SevenNet-0 (machine-learned potential) run on tetragonal CCd2Mg6N in P4/mmm, #123 finished: isotropic shear modulus μ (Hill approximation) = 26.41 GPa, Young's modulus (Voigt–Reuss–Hill average) = 70.01 GPa, elastic tensor component C11 = 103.6 GPa, elastic tensor component C12 = 49.11 GPa, elastic tensor component C13 = 49.46 GPa, elastic tensor component C33 = 99.30 GPa
GGA-PBE run on orthorhombic BiGaNi2 in Pmn21, #31, uniaxial ε_[001] = +1.5%, ε⊥ = 0 finished: mean nearest-neighbour distance = 2.548 angstrom, distance from bismuth to the closest atom in its first coordination shell = 2.777 angstrom, distance from Bi to its farthest first-shell neighbor = 3.469 angstrom
r²SCAN run on orthorhombic NiSi in Pmmn, #59, +2.4% axial strain in the [010] direction finished: volume per atom = 11 Å^3/atom [experimental value: unstrained NiSi (Pnma): volume 12.09 Å³/atom (diffraction)]
GGA-PBEsol run on tetragonal Ba2O6SnZr in P4/mmm, #123, P4/mmm ordering, 67% unlike pairs finished: calculated E_gap = 3.3 eV [experimental value: BaZr0.5Sn0.5O3 (alloy, Pm-3m): band gap 4.2 eV (UV-vis diffuse reflectance at room temperature)]
GGA-PBEsol run on hexagonal Cr3Fe3Ge2 in P-6m2, #187 finished: D(E) averaged from about 0.2 eV below to about 0.2 eV above EF = 0.906 states/eV per atom, spin polarisation near the Fermi level = -9.64 %, maximum site-projected spin moment = 1.899 Bohr magnetons
PET-OMat-S (machine-learned potential) run on CuPt-ordered In0.5Ga0.5Sb, (0001) biaxial strain, ε = +1.5% finished: volume per atom = 34 Å^3/atom
PET-OMat-S (machine-learned potential) run on tetragonal Fe2O6PbSn in P4/mmm, #123 finished: volume per atom = 12 Å^3/atom
PET-OMat-S (machine-learned potential) run on trigonal ordered Mg0.25Zn0.75O in P3m1, #156, (0001) biaxial strain, ε = -0.8% finished: E_strained − E_unstrained = 0.980 meV per atom, average in-plane normal stress (+ tensile, − compressive) = -1.597 GPa